Calculations on HgMg3S2Te2 [R3m] with r2SCAN+rVV10 yield a volume per atom of 28.0 Å³ per atom.

With revTPSS, we obtain for Al4Sb3As [P-43m] a volume per atom of 27.8 Å³ per atom.

Calculations on selenium [C2/m] with rVV10 yield a volume per atom of 29.3 Å³ per atom. Measurements on Se (P21/c) find a volume of 30.13 Å³/atom (diffraction).

Calculations on BaMgAg [P4/nmm] with DFT-HSE06 yield a volume per atom of 32.9 Å³ per atom.